Computed values

double perovskite strontium nickel tungstate(100) surface in I4/m, 8.4 Å film | GGA-PBE (remark: not the ground state) | magnetic moment: 0.20 μB/atom
In3P2As in P3m1 | GGA-PBE (remark: doubtful: the gap is so narrow that the bands may be crossed or inverted) | computed smallest direct gap: 0.040 eV
RhCo(10-10) surface in R-3m, 3.8 Å film | r²SCAN | work function φ: 4.65 eV
HfTa3C4 in R-3m, B_C defect (next to 2 Hf and 4 Ta), under +3% of biaxial strain in the (111) plane, 1 in 16 | GGA-PBE | lattice parameter a: 6.574 Å | c: 7.687 Å | doped-site bond distance d_avg, averaged over the 6 nearest neighbours: 2.300 Å | volume change per atom: 0.349 %
RbBSe3(001) surface in P21/c, 11.9 Å film | GGA-PBEsol | electron affinity χ: 3.14 eV
HfFeSe(110) surface in F-43m, 10.1 Å film | GGA-PBE (remark: doubtful) | work function φ: 3.66 eV
MoTi(110) surface in Pm-3m, 6.6 Å film | WC | work function φ: 4.26 eV
AlNO4 in P21, (100) surface, 11.6 Å film | GGA-PBEsol | VBM depth below vacuum: 7.35 eV
W2C in Pbcn, (010) surface, 9.1 Å film | GGA-PBEsol | γ_surf: 3.51 J/m2
NbSiC2 in P63mc, (11-20) surface, 6.4 Å film | GGA-PBE | work function φ: 3.76 eV
ordered Hf0.25Zr0.75O2 in P-42m | AM05 | computed widest band gap in the vicinity of the Fermi level: 4.112 eV | computed energy gap between occupied and unoccupied states: 4.112 eV
Au2Ag3Pd3In2 in Pm | LAK | electronic density of states near the Fermi level (within about 0.4 eV): 0.281 states/eV per atom
ThCr2Si2-type BaPd2As2, Y_Ba defect, 1 in 5 | GGA-PBE | substitution energy E_sub: -0.07 eV
AlBN2, atomically thin sheet | HSE06 | VBM depth below vacuum: 6.25 eV
Bi2Sb2STe5 in Cm, Vac_Te^{0} defect (site 1 of 5), 30-atom cell, from the pure elements | LDA (remark: doubtful: it includes the strain energy of another functional's geometry) | formation energy: 1.75 eV
ordered Sc0.5Al0.5N, (11-20) slab, about 8 Å thick ({110} on the underlying cubic axes), with In for the outermost Al | GGA-PBEsol | mean NN distance: 2.084 Å | height difference Δz between the highest and lowest atoms: 6.335 Å | substituent–host nearest-neighbor distance in the film: 2.178 Å
HfZrTiN3(010) surface in Imm2, 4.4 Å film | r2SCAN+SOC | work function φ: 2.58 eV
CoCdSb2S2 in Pm, P_S defect (next to 2 Cd, 1 Co and 1 Sb), 1 in 8 | LDA | electronic density of states near the Fermi level (within about 0.4 eV): 0.406 states/eV per atom
SnZnSe2 in R3m, atomically thin sheet, 2 layers | MACE-MPA-0+D3(BJ) (machine-learned potential) | cleaving energy: 0.41 J/m2
In2GaAl3N6 in P3m1, Si substituting for Al (site 2 of 3), 1 in 9 | GGA-PBE | lattice parameter a: 3.264 Å | c: 16.31 Å | doped-site bond distance d_avg, averaged over the 4 nearest neighbours: 1.827 Å | volume change per atom: -0.135 %
RuNi2Si6(001) surface in Immm, 17.4 Å film | GGA-PBEsol | γ_surf: 1.87 J/m2
CdHgSTe in P3m1, P_S defect (next to 1 Cd and 3 Hg), 1 in 8 | revPBE+D3(BJ) | computed energy gap between occupied and unoccupied states: 0.000 eV
hcp hafnium(10-10) surface in P63/mmc, 8.2 Å film | GGA-PBEsol | work function φ: 3.93 eV [experiment: Hf (P63/mmc): work function = 3.9 eV (commercially pure, 0.2-3% Zr)]
CdIn in Cmmm, (010) surface, 18.9 Å film | GGA-PBE (remark: doubtful) | density of states at the Fermi level: 0.434 states/eV per atom
LiBaBi(10-10) surface in P-62m, 7.3 Å film | HSE06@PBE | VBM depth below vacuum: 3.05 eV
2H-gallium(II) sulfide | optB86b-vdW | computed bandgap energy: 1.52 eV [experiment: band gap = 2.53 eV (beta polytype, hexagonal, 300 K, photomodulated reflectance)]
ordered WSe1.75Te0.25 in P3m1, Vac_Se^{0} defect (site 2 of 7), 36-atom cell | GGA-PBEsol | computed widest band gap in the vicinity of the Fermi level: 0.471 eV | computed energy gap between occupied and unoccupied states: 0.471 eV
Si2CGe(100) surface in Pmn21, 8.6 Å film | GGA-PBEsol | electron affinity χ: 4.38 eV
titanium disulfide (TiS2) in I-42d, (110)-oriented surface, 7.6 Å film | GGA-PBE | electron affinity χ: 5.46 eV
Pb2SnCd2S5(11-20) surface in R3m, 4.0 Å film | LDA | VBM depth below vacuum: 5.29 eV
GaAl2N3 in Cmc21 | MACE-MPA-0 (machine-learned potential) | formation energy per atom: -1.15 eV atom⁻¹
Au2Al, (001) slab, about 9 Å thick, with In for the outermost Au | GGA-PBE (remark: doubtful) | electronic density of states near the Fermi level (within about 0.2 eV): 0.417 states/eV per atom